At the DFT (LDA) level, a neutral N vacancy (next to 3 Ge) in Zr3Ge3N8 (space group R3) (28-atom cell, from the pure elements) (remark: doubtful: it includes the strain energy of another functional's geometry) shows a formation energy E_f of 2.47 eV. At the vdW-DF-C09 level, a nanosheet of VOClBr (space group Imm2, orthorhombic) (3 layers) shows a cleavage energy of 0.41 J/m^2. At the DFT (PBEsol) level, In substituting for Ge in GeSi2N4 (space group P21/m) (1 in 4) shows a lattice parameter along the a axis of 7.798 angstrom, a lattice parameter b of 2.992 angstrom, a length of lattice vector c of 7.918 angstrom, an average distance from the impurity site to the 4 nearest atoms of 2.021 angstrom and a volume change per atom of 3.582 %. According to DFT (PBE), the (110) Hf₂Au surface (space group I4/mmm, tetragonal) (6.8 Å film) has a vacuum work function of 3.85 eV. At the HSE06@PBE level, the (010) SnGe₄Se₂Te₃ surface (space group Cm, monoclinic) (8.2 Å film) (remark: doubtful) shows a calculated minimum direct band gap of 1.081 eV. When Ag2PbGeS4 (phase not stated) is measured, the formation enthalpy is -303.6 kJ/mol, or -0.3933 eV/atom (298 K, saturated solid solution based on the compound, extrapolated from 240-290 C, EMF). According to MACE-MPA-0 (machine-learned potential), Ag₂PbGeS₄ (space group Aem2, orthorhombic) has a formation energy per atom of -0.20 eV atom⁻¹. When WS2 (R3m) is measured, the ionisation energy is 5.74 eV (film, 1 layer). According to DFT (r2SCAN), a nanosheet of WS₂ (space group P6₃/mmc, hexagonal) (1 layer) has an ionization potential (IP) of 5.90 eV. According to DFT (r2SCAN), a neutral mercury monovacancy (V_Hg) in Mg₃HgO₄ (space group Cmmm, orthorhombic) (32-atom cell, from the pure elements) (remark: doubtful: it includes the strain energy of another functional's geometry) has a formation energy E_f of 1.58 eV. According to DFT (PBE), the (100) LaCuOSe surface (space group P4/nmm, tetragonal) (4.1 Å film) has a surface formation energy of 0.57 J/m^2. In the lab, In2Ge2O7 (C2/m) shows a band gap of 4.43 eV. At the DFT (PBE) level, thortveitite-type In₂Ge₂O₇ (space group C2/m, monoclinic) shows a calculated minimum direct band gap of 1.759 eV. At the DFT (PBE) level, a nanosheet of WMoSe₄ (space group Pmma, orthorhombic) (2 layers) shows an ionization potential (IP) of 4.98 eV. At the DFT (PBEsol) level, the (111) surface of L12 Fe3Pt (space group Pm-3m) (8.6 Å film) shows a density of states within about 0.2 eV of the Fermi energy of 1.219 states/eV per atom, a spin polarisation near the Fermi level of -76.92 % and a maximum local spin moment of 2.850 μ_B. According to DFT (PBE), the (112̄0) Zr₂Rh₂BiSb surface (space group R3m, rhombohedral) (9.0 Å film) has a surface formation energy of 1.42 J/m^2. At the BLYP level, a substitutional germanium impurity at the aluminum site (Ge_Al) in LiRhAl₂ (space group Fm3̄m, cubic) (1 in 16) shows a density of states within about 0.4 eV of the Fermi energy of 0.360 states/eV per atom. At the MACE-MPA-0 (machine-learned potential) level, a neutral native sodium interstitial (Naᵢ) in NaS (space group P31m, trigonal) (36-atom cell, S-rich) shows a formation energy E_f of 1.31 eV. At the PBEsol+D3 level, MgCdGe₂P₄ (space group I4̄, tetragonal) (remark: doubtful) shows a CBM effective mass of 0.23 m0. At the PBE+D3(BJ) level, a substitutional antimony impurity at the selenium site (Sb_Se) (next to 1 As and 2 Hg) in Hg₃AsSe₄I (space group P6₃mc, hexagonal) (1 in 16) shows a lattice parameter along the a axis of 7.769 angstrom, a length of lattice vector c of 9.823 angstrom, an average distance from the impurity site to the 3 nearest atoms of 2.755 angstrom and a volume change per atom of 0.323 %. At the DFT (PBE) level, the (111) CaSr₃ surface (space group Pm3̄m, cubic) (6.8 Å film) (remark: doubtful) shows a density of states within about 0.2 eV of the Fermi energy of 1.246 states/eV per atom. In experiments on bulk SnSe (orthorhombic, Pnma), the smallest direct gap is 1.2 eV (300 K). At the hybrid DFT (HSE06) level, the (001) NaCl-type SnSe surface (17.8 Å film) shows a calculated minimum direct band gap of 0.368 eV. At the optB88-vdW level, a substitutional molybdenum impurity at the tungsten site (Mo_W) in delta-WN (space group P6̄m2, hexagonal) (1 in 18) shows a density of states within about 0.4 eV of the Fermi energy of 0.537 states/eV per atom. According to DFT (PBE), a substitutional niobium impurity at the titanium site (Nb_Ti) in TiW₂ (space group P3̄m1, trigonal) (1 in 9) (remark: doubtful: it includes the strain energy of another functional's geometry) has a ΔE_sub of 0.10 eV. At the DFT (LDA) level, a substitutional phosphorus impurity at the carbon site (P_C) (site 3 of 5) in SnSi₄C₅ (space group P3m1, trigonal) (1 in 20) (remark: doubtful) shows a ΔE_sub of 1.51 eV. According to PET-MAD-S 1.6+D3(BJ) (machine-learned potential), In₄Te₂SeS (space group Cm, monoclinic) has a lowest zone-center optical phonon frequency (negative if imaginary) of 36.46 1/cm. At the DFT (r2SCAN) level, a neutral silicon monovacancy (V_Si) (next to 4 Ge) in Si₂SnGe (space group Pmm2, orthorhombic) (24-atom cell, from the pure elements) shows a formation energy E_f of 2.75 eV.